Calculated properties

Compound	Symmetry	System	Theory	Remark	Calculated minimum vertical band gap [eV]	experimental value
ordered GeS<sub>0.5</sub>Se<sub>0.5</sub>	No. 11	+4.5% shear strain between [100] and [010]	PBE	-	1.063	unstrained GeS0.5Se0.5 (alloy, Pnma): smallest direct gap = 1.38 eV (polarised absorption and photoreflectance)
lonsdaleite (carbon)	No. 194	+2% biaxial strain in the (0001) plane	HSE06@PBE	-	5.951	unstrained C (diamond): smallest direct gap = 7.3 eV (E0' transition)
2H-tin disulfide	-	-	B3LYP	-	2.877	smallest direct gap = 2.88 eV (optical measurement)
LiCuIn2Se4	I-4	-3.6% biaxial strain in the (001) plane	HSE06	-	1.304	unstrained LiCuIn2Se4 (alloy, I-42d): band gap = 1.5 eV
Ba2TiSnO6	P4/mmm	on the lattice of Pb2TiSnO6	TPSS	-	2.262	-
CsY<sub>2</sub>CAs	No. 99	-0.5% biaxial strain in the (001) plane	WC	-	0.342	-
In<sub>3</sub>GaAl<sub>2</sub>N<sub>6</sub>	No. 8	-	HSE06@PBE	-	1.970	-
YScInN<sub>3</sub>	No. 107	-	GW (G0W0@PBEsol)	-	1.522	-
orthorhombic silicon diselenide	-	+1.5% biaxial strain in the (001) plane	PBEsol+D3	doubtful: it relaxed to a cell whose proportions differ from the given one's by over 8%	1.663	-
SnTiO3	Amm2	at 10 GPa	PBEsol	-	1.547	-
Ag<sub>3</sub>PO<sub>4</sub> (silver orthophosphate)	No. 15	-1% biaxial strain in the (010) plane	LDA	-	0.904	-
HfGeO<sub>4</sub> (hafnium germanate)	No. 115	on the lattice of HfTiO4	r²SCANh	-	2.151	-
ordered Ga<sub>0.75</sub>Al<sub>0.25</sub>P<sub>0.5</sub>As<sub>0.5</sub>	No. 8	-	GW (G0W0@PBE)	-	1.849	-
GeS (germanium monosulfide)	-	2D slab, -1.2% biaxial strain in its plane	PBEsol	-	1.315	-
ordered As<sub>2</sub>Se<sub>1.5</sub>S<sub>1.5</sub>	-	2D slab	GLLB-SC	-	3.245	-
LuTaO<sub>4</sub> (lutetium tantalate)	No. 115	-	GW (G0W0@PBE)	doubtful	2.499	-
ZrSSe	No. 156	-	HSE06	-	2.009	-
Li<sub>2</sub>TiO<sub>3</sub> (lithium metatitanate)	No. 15	-	PBE	-	2.475	-
ordered ZnS<sub>0.625</sub>Se<sub>0.375</sub>	No. 156	-	HSE06@PBE	-	2.542	-
ordered Ge<sub>0.7</sub>Si<sub>0.3</sub>	No. 160	-1.5% biaxial strain in the (0001) plane	HSE06	-	1.281	-
Pb3HfTi2O9	Cmmm	at 12 GPa	r2SCAN	-	2.449	-
ordered Ge<sub>0.5</sub>Sn<sub>0.5</sub>Si<sub>2</sub>N<sub>4</sub>	No. 1	+2.4% uniaxial strain along [100]	HSE06@PBE	-	4.279	-
GaB2N2P	Cm	at 10 GPa	rev-vdW-DF2	-	1.308	-
ordered K<sub>0.6</sub>Na<sub>0.4</sub>Cl	No. 71	+1% uniaxial strain along [010]	PBEsol	-	4.946	-
ordered Sn<sub>0.125</sub>Si<sub>0.875</sub>	No. 215	-	GW (G0W0@PBE)	-	0.634	-
ordered In<sub>0.75</sub>Al<sub>0.25</sub>N	No. 160	-1% biaxial strain in the (10-10) plane	optB88-vdW	-	0.296	-
GaAlO3	P21	+0.75% uniaxial strain along [100]	HSE06@PBE	-	5.150	GaAlO3 (alloy, R-3c): band gap = 6.45 eV (film, XPS energy-loss onset)
GeSi<sub>2</sub>N<sub>4</sub>	No. 6	-	RPBE	-	3.719	-
ordered Sr<sub>0.5</sub>Ca<sub>0.5</sub>HfO<sub>3</sub>	No. 65	-	HSE06	-	5.379	-
AgZn<sub>2</sub>InTe<sub>4</sub>	No. 121	-	PBE+D3(BJ)	-	0.645	-
TaNbO<sub>5</sub>	No. 12	at 2 GPa	HSE06@PBE	-	3.734	-
ordered Si<sub>0.125</sub>Ge<sub>0.875</sub>	No. 38	+3.6% shear strain between [100] and [010]	r2SCAN	-	0.218	-